## CGeSi (space group #156)
PBE results
V/N: 14 Å3/atom

## scheelite-type O4PbW (space group #88)
PBE results
V/N: 16 Å3/atom
measured: volume = 14.87 Å³/atom (1 K, diffraction)

## O4TiV (space group #119)
PBE results
V/N: 11 Å3/atom

## LiNbO3-type LiO3Ta
MACE-MPA-0+D3(BJ) (machine-learned potential) results
V/N: 11 Å3/atom
measured: volume = 10.56 Å³/atom (diffraction)